Computed values

Task: estimate the r²SCAN+rVV10 result for orthorhombic Rb2LiSnAs2 (Ibam).
Answer: formation energy -0.54 eV per atom

Task: estimate the r²SCAN+rVV10 result for CsGeICl2 (Cm).
Answer: formation energy -1.36 eV per atom

Q: What does r²SCAN+rVV10 give for monoclinic Ti4OTe9I4 (C2/c)?
A: The formation energy is -0.89 eV per atom.

Q: What does r2SCAN give for hexagonal La2PdP2 (P63/mmc)?
A: The formation energy is -1.59 eV per atom.

Q: What does r²SCAN+U give for rhombohedral NiGe(BO3)2 (R-3)?
A: The formation energy is -2.17 eV per atom.

Q: What does r2SCAN give for CoRhZnAl (F-43m)?
A: The formation energy is -0.53 eV per atom.

Task: estimate the r²SCAN+U+rVV10 result for Mn2(TeO3)Br2 (P21/m).
Answer: formation energy -1.44 eV per atom

Task: estimate the r²SCAN+rVV10 result for triclinic C12H36AgBiI12N4 (P-1).
Answer: formation energy -0.26 eV per atom

Q: What does r2SCAN give for orthorhombic Sc5TiIn6 (Immm)?
A: The formation energy is -0.51 eV per atom.

Task: estimate the r2SCAN result for SrLaAgIn (F-43m).
Answer: formation energy -0.42 eV per atom

Q: What does r²SCAN+rVV10 give for Sr3SeS2 (Immm)?
A: The formation energy is -2.45 eV per atom.

Q: What does r²SCAN+rVV10 give for orthorhombic La4Bi2PS (Imma)?
A: The formation energy is -1.69 eV per atom.

Task: estimate the r²SCAN+rVV10 result for beta-mercuric iodate.
Answer: formation energy -0.40 eV per atom

Q: What does r²SCAN+rVV10 give for orthorhombic La5Sb2Te2 (Cmce)?
A: The formation energy is -1.46 eV per atom.

Q: What does r2SCAN give for tetragonal SrTiNiAs2 (I-4m2)?
A: The formation energy is -1.01 eV per atom.

Task: estimate the r2SCAN result for trigonal CsRb3Zn2F9 (P-3m1).
Answer: formation energy -2.65 eV per atom

In the lab, YGa2 (P6/mmm) shows a formation enthalpy of -204 kJ/mol, or -0.706 eV per atom (give or take 0.024, by direct synthesis calorimetry).
Q: What does r2SCAN give for tetragonal YGa2 (I41/amd)?
A: The formation energy is -0.76 eV per atom.

Q: What does r²SCAN+rVV10 give for NaAgCl5 (C2/c)?
A: The formation energy is -0.84 eV per atom.

Q: What does r2SCAN give for YPd2Zn2 (P21/m)?
A: The formation energy is -0.66 eV per atom.

Q: What does r²SCAN+rVV10 give for rhombohedral Pt3GaO8 (R-3m)?
A: The formation energy is -0.82 eV per atom.

Q: What does r²SCAN+rVV10 give for trigonal CsBiCdBr6 (P312)?
A: The formation energy is -1.16 eV per atom.

Q: What does r2SCAN give for triclinic La2Ti3O9 (P-1)?
A: The formation energy is -3.53 eV per atom.

Task: estimate the r2SCAN result for Ti6NbCo5 (Immm).
Answer: formation energy -0.28 eV per atom

Q: What does r2SCAN give for tetragonal K4Li2TiGe4O13 (P4nc)?
A: The formation energy is -2.18 eV per atom.

Task: estimate the r2SCAN result for tetragonal Mn2NbAl (P4/mmm).
Answer: formation energy -0.18 eV per atom

Q: What does r2SCAN give for tetragonal Ca2Mg2GeSi (P4mm)?
A: The formation energy is -0.56 eV per atom.

Q: What does r²SCAN+rVV10 give for tetragonal Rb4FeS4 (P42/nmc)?
A: The formation energy is -1.10 eV per atom.

Q: What does r2SCAN give for trigonal V3Cr8Al (P3m1)?
A: The formation energy is 0.20 eV per atom.

Task: estimate the r2SCAN result for tetragonal Zr2Pd9Cu (P4/mmm).
Answer: formation energy -0.60 eV per atom

Task: estimate the r²SCAN+rVV10 result for rhombohedral KLiGa2Br8 (R-3).
Answer: formation energy -1.27 eV per atom

Q: What does r2SCAN give for tetragonal Nb2MnPd (P4/mmm)?
A: The formation energy is -0.14 eV per atom.

Experiment gives FeO(OH) (Cmc21) a formation enthalpy of -549.6 kJ/mol (at 298 K, by acid-solution calorimetry).
Q: What does r²SCAN+U+rVV10 give for gamma-iron oxyhydroxide (Cmc21)?
A: The formation energy is -1.46 eV per atom.